First-principles data

When C2N2O6S2 (C2/c) (at 3 GPa) is calculated with HSE06+D3(BJ), the V/N is 11 Å3/atom.
When gray As (-1.2% biaxial strain in the (0001) plane) is calculated with PET-OMat-S+D3(BJ) (machine-learned potential), the V/N is 21 Å3/atom. In experiments on unstrained As (R-3m), the volume is 21.30 Å³/atom (4 K, diffraction).
We ran PBEsol on SrPbW2O8 (I-4) (remark: doubtful: two programs disagree under PBEsol) and found that its CBM effective mass is 1.42 m₀.
We ran PBEsol on ordered CdS0.25Te0.75 (P3m1, trigonal) and found that its enthalpy of formation is -0.4 eV/atom.